Calculated properties

Mg3Pb2HgS6 in P3m1 by DFT-r2SCAN => frequency of the lowest Γ-point optical mode (negative values denote imaginary frequencies) -25.12 cm-1
rocksalt YN in Fm-3m, no. 225, [001]–[110] shear strain: +2.4% by DFT-HSE06 => calculated minimum direct band gap 1.481 eV, elastic strain energy 3.559 meV atom⁻¹, shear component of the stress tensor 3.268 GPa [observed: unstrained YN (Fm-3m): smallest direct gap = 1.45 eV (powder, optical absorption edge)]
cubic antiperovskite Mn3InN by PBEsol+DMFT => maximum long-time d-shell magnetic moment in the paramagnetic phase 3.169 μB, largest instantaneous d-shell moment m_inst 3.419 μB
monoclinic CdSnGeZnO4 in Pm, no. 6, [010]–[001] shear strain: +3% by DFT-r2SCAN (remark: without LO-TO splitting) => highest phonon wavenumber at q = 0 (without LO–TO splitting) 617 cm-1
orthorhombic RbAu2PS4 in I222, no. 23 by HISS+SOC => calculated minimum direct band gap 3.106 eV, mh* (harmonic average over directions) 0.685 m_0, GH 7.32 GPa, E_VRH 19.13 GPa, νH 0.307, longitudinal sound velocity vl (polycrystalline) 2.307 km/s
monoclinic sodium lithium tantalum oxide NaLi2TaO4 in C2/m, no. 12 by DFT-PBEsol => Debye temperature ΘD from the average sound velocity 414.5 K
Cd3Hg2S3Se2 in R3m by DFT-HSE06 => calculated minimum direct band gap 0.798 eV
tetragonal cesium aluminum chloride Cs2AlCl5 in I4mm, no. 107 by DFT-r2SCAN => electron effective mass m* 0.59 m_0